GFN1-xTB (tight binding) predicts that Ti4VN5 (R-3m) has a K0 of 226 GPa.

MACE-MPA-0 (machine-learned potential) predicts that ordered Zn0.25Cd0.75S (P-43m, no. 215) has a K0 of 54 GPa.

DFT-r2SCAN gives Hf2N2S (P63/mmc, no. 194) a K0 of 180 GPa.

DFT-r2SCAN gives ordered Si0.5Ge0.5 (I-4m2, no. 119) a K0 of 86 GPa.

PET-MAD-S 1.6 (machine-learned potential) gives C3Pb2Sn (Imm2, no. 44) a K0 of 96 GPa.

MACE-MPA-0 (machine-learned potential) gives D022 TiAl3 (I4/mmm) a K0 of 127 GPa. In the lab, it shows a bulk modulus of 105.6 GPa (tI8, polycrystal, average of single-crystal constants).

MACE-MPA-0+D3(BJ) (machine-learned potential) predicts that Al3Ga3NP5 (Cm, no. 8) has a K0 of 89 GPa.

PET-MAD-S 1.6 (machine-learned potential) predicts that rock-salt lithium fluoride has a K0 of 70 GPa. Measurements on it find a bulk modulus of 65 GPa (isothermal, static compression).

PET-OMAD-S (machine-learned potential) predicts that AlMo2Re2Zn (Cm, no. 8) has a K0 of 218 GPa.

MACE-MPA-0 (machine-learned potential) gives CuTa (P-6m2, no. 187) a K0 of 135 GPa.

MACE-MPA-0 (machine-learned potential) gives BaHf2O6Pb (P4/mmm, no. 123) a K0 of 168 GPa.

PET-MAD-S 1.6 (machine-learned potential) gives TiWSn4 (Fdd2) a K0 of 90 GPa.

PET-MAD-S 1.6 (machine-learned potential) gives Sb4Sn3 (P63/m, no. 176) a K0 of 14 GPa.

PET-OMat-S (machine-learned potential) predicts that Al2C3N3V8 (P3m1, no. 156) has a K0 of 211 GPa.

MACE-MPA-0 (machine-learned potential) gives Ba2TaSnO6 (P4/mmm) a K0 of 99 GPa.

DFT-PBE predicts that diamond-cubic germanium has a K0 of 60 GPa. Experiment gives it a bulk modulus of 76 GPa (diamond).

PET-OMat-S (machine-learned potential) gives Ba2FeTaO6 (barium iron tantalate) (P4/mmm, no. 123) (remark: not the ground state) a K0 of 142 GPa.

PET-MAD-S 1.6 (machine-learned potential) gives Al2AuGaSb4 (Cm, no. 8) a K0 of 54 GPa.

DFT-PBEsol predicts that AsBInP (R3m, no. 160) has a K0 of 82 GPa.

PET-MAD-S 1.6+D3(BJ) (machine-learned potential) gives cubic BaTiO3 (Pm-3m) a K0 of 172 GPa. Measurements on it find a bulk modulus of 200 GPa (cubic perovskite).

PET-MAD-S 1.6 (machine-learned potential) predicts that Ge2NbSi6W3 (Cm, no. 8) has a K0 of 181 GPa.

PET-OMat-S (machine-learned potential) gives rock-salt AgF (Fm-3m) a K0 of 57 GPa. In the lab, it shows a bulk modulus of 61 GPa (6-coordinated).

PBE+D3(BJ) gives C3GePb4 (P-43m, no. 215) a K0 of 60 GPa.

MACE-MPA-0+D3(BJ) (machine-learned potential) predicts that InGaAl4N6 (P3m1) has a K0 of 171 GPa.

DFT-r2SCAN predicts that B1 lanthanum monosulphide has a K0 of 84 GPa. In the lab, it shows a bulk modulus of 89 GPa (powder, synchrotron X-ray diffraction in a diamond anvil cell).

PET-OMat-S (machine-learned potential) predicts that AgAu3Cd3Co (P4mm, no. 99) has a K0 of 97 GPa.

RPBE predicts that CaMg2Bi2 (P-3m1) has a K0 of 33 GPa. As measured, it has a bulk modulus of 37 GPa (synchrotron XRD in a diamond anvil cell).

SevenNet-0 (machine-learned potential) gives BCNb4P2 (P-3m1, no. 164) a K0 of 202 GPa.

DFT (LDA) predicts that SrCaS2 (R-3m) has a K0 of 63 GPa.

PET-OMat-S (machine-learned potential) gives CdSeSnTe (P3m1, no. 156) a K0 of 27 GPa.

MACE-MPA-0 (machine-learned potential) predicts that ordered Cd0.5Zn0.5SiO3 (R3, no. 146) has a K0 of 105 GPa.

MACE-MPA-0 (machine-learned potential) predicts that ordered Sn0.5Si0.5O2 (P21, no. 4) has a K0 of 31 GPa.